Simulation summary

1. TaNb2Au6Ga3 [Cmmm, No. 65]: r2SCAN volume 17.1 Å³/atom
2. Hf3TaO [Pm-3m, No. 221], uniaxial strain ∥ [110]: +4.5%: r2SCAN volume 17.8 Å³/atom
3. Hf2TiCoV4Ge4 [Amm2]: SCAN+rVV10 volume 15.1 Å³/atom
4. GaAl4BN6 [Cm, No. 8]: PET-MAD-S 1.6 (machine-learned potential) volume 9.8 Å³/atom
5. Ru2PtAl3 [Cmmm, No. 65], 3 GPa: PET-OMAD-S (machine-learned potential) volume 13.2 Å³/atom
6. In6P3AsSb2 [P3m1, No. 156], uniaxial strain ∥ [1-100]: -1%: r2SCAN volume 29.1 Å³/atom
7. AgCu2Sn [P4mm, No. 99]: r²SCAN-L volume 16.6 Å³/atom
8. Pd2Ge [P4/nmm]: MS0 volume 15.1 Å³/atom
9. LaAuPdIn [R3m, No. 160]: PET-OMat-S (machine-learned potential) volume 23.6 Å³/atom
10. AlSH [P-6m2, No. 187]: r2SCAN volume 11.0 Å³/atom
11. TeO3 [P6322]: PET-OMAD-S (machine-learned potential) volume 11.7 Å³/atom; vs observed: TeO3 (R-3c): volume = 11.35 Å³/atom (diffraction)
12. Mg2PbHg3Se3Te3 [Cm, No. 8]: r2SCAN volume 32.4 Å³/atom
13. TiF2Cl2 [P2/c, No. 13], 4.5 GPa: r²SCAN+rVV10 volume 16.4 Å³/atom
14. Sr2CaPbTe4 [P2/m, No. 10], uniaxial strain ∥ [001]: +1.5%: PBEsol volume 34.5 Å³/atom
15. In2STe2 [Cm, No. 8]: PET-OMAD-S+D3(BJ) (machine-learned potential) volume 29.6 Å³/atom
16. Sr2AlO4 [I4/mmm, No. 139]: PBEsol volume 12.6 Å³/atom